Simulation summary

Ru substituting for Co (site 3 of 5) in Fe7Co5PdNi (P4mm) (10% Ru) was studied in PBEsol, where its average DOS within approximately ±0.4 eV of the Fermi level equals 1.001 states/eV per atom, its degree of spin polarisation around EF equals -56.47 %, its M_tot per cell equals 57.47 Bohr magnetons and its highest spin magnetic moment among all atomic sites equals 2.893 Bohr magnetons.
Se replacing N (SeN) in TiZrCN (R3m, No. 160) (substitution level 1/7) was studied in optB86b-vdW (remark: doubtful: it includes the strain energy of another functional's geometry), where its substitutional energy equals 3.65 eV.
Si replacing Ga (SiGa) in defect stannite zinc gallium selenide (I-42m, No. 121) (substitution level 1/10) was studied in HSE06, where its calculated max. energy gap near EF equals 1.908 eV and its calculated E_gap (HOMO-LUMO) equals 0.000 eV. Measurements on undoped ZnGa2Se4 (defective stannite, I-42m) find a band gap of 2.44 eV (single crystal, 0 K, temperature-dependent optical absorption).
CuAgAl2O4 (P2/m, No. 10) was studied in RPA@r²SCAN, where its energy relative to the composition-weighted average of CuAlO2 and AgAlO2 in their R-3m forms equals 7.100 meV atom⁻¹.
Within r2SCAN, the (001) face of V3B3C (Cmcm, No. 63) (7.4 Å thick) is found to have a mean nearest-neighbor separation of 1.896 Å, a distance between the top and bottom atomic planes of the slab of 5.992 Å and a minimum interatomic distance of 1.687 Å.
silver(II) sulfate (I-4, No. 82) was studied in r2SCAN, where its atomic volume equals 13.5 Å^3/atom.
Within PBEsol, CaAs2 (Pnma, No. 62) is found to have a VRH shear modulus G of 35.16 GPa, a VRH-averaged elastic modulus E of 85.72 GPa, a Hill-averaged Poisson ratio of 0.219, a longitudinal acoustic velocity (polycrystalline average) of 4.530 km/s, a polycrystalline shear wave velocity of 2.718 km/s and a Debye temperature from elastic wave velocities of 319.1 K.
Al5AsTeSe3 (Imm2, No. 44) was studied in PBEsol, where its bulk modulus B equals 70 GPa.